Task: estimate the PBEsol result for a two-dimensional crystal of Bi₃InSe₃Te₃.
Answer: calculated band gap 0.7 eV

Task: estimate the PBEsol result for MnFe₂Al (space group I4/mmm) (remark: doubtful: the gap is so narrow that the bands may be crossed or inverted).
Answer: calculated band gap 0.0 eV

Task: estimate the optB88-vdW result for ordered RbCl₀.₆Br₀.₄ (space group Immm) (+0.5% biaxial strain in the (001) plane).
Answer: calculated band gap 4.4 eV

Task: estimate the HSE06@PBE result for thortveitite-type Ca₂As₂O₇.
Answer: calculated band gap 5.4 eV

Q: What does HSEsol give for ordered W₀.₅Mo₀.₅O₃ (space group Cmmm) (at 15 GPa)?
A: The calculated band gap is 1.3 eV.

Task: estimate the MS2 result for corundum-type In2O3 (space group R-3c).
Answer: calculated band gap 1.4 eV
Measurements on it find an optical gap of 3.7 eV (corundum (α)).

Q: What does HSE06@PBE give for polar orthorhombic ZrO₂ (+0.5% biaxial strain in the (001) plane)?
A: The calculated band gap is 5.9 eV.
When unstrained ZrO2 (P21/c) is measured, the band gap is 5.5 eV.

Task: estimate the PBE0@PBE result for willemite-II Si₃N₄ (-1.5% biaxial strain in the (111) plane).
Answer: calculated band gap 6.2 eV
In experiments on unstrained Si3N4 (Fd-3m), the band gap is 4.85 eV (powder, soft X-ray emission and absorption).

Task: estimate the LAK result for ordered NiGe₀.₅Si₀.₅ (space group Pmc2₁) (+2.4% biaxial strain in the (001) plane).
Answer: calculated band gap 0.0 eV

Q: What does PBEsol give for In₄Sb₃I₃ (space group P2/m) (-1.5% biaxial strain in the (001) plane)?
A: The calculated band gap is 0.0 eV.

Q: What does r2SCAN give for Hg₄Sb (space group R3̄m)?
A: The calculated band gap is 0.0 eV.

Q: What does vdW-DF give for MgZn2O3 (space group Imm2) (+1% uniaxial strain along [010])?
A: The calculated band gap is 1.8 eV.
As measured, MgZn2O3 (alloy, P63mc) has a band gap of 3.99 eV (film, optical transmission).